C8H8OS2 (P-1): theory against experiment

Volume
- calculated, rVV10: 10.21 Å³/atom
- calculated, r²SCAN+D3(BJ): 10.19 Å³/atom
- calculated, r²SCAN+rVV10: 10.09 Å³/atom
- calculated, r²SCAN+D3(BJ)-ATM: 10.34 Å³/atom
- calculated, HSE06+D3: 10.57 Å³/atom
- experiment: 10.56 Å³/atom (123 K, diffraction)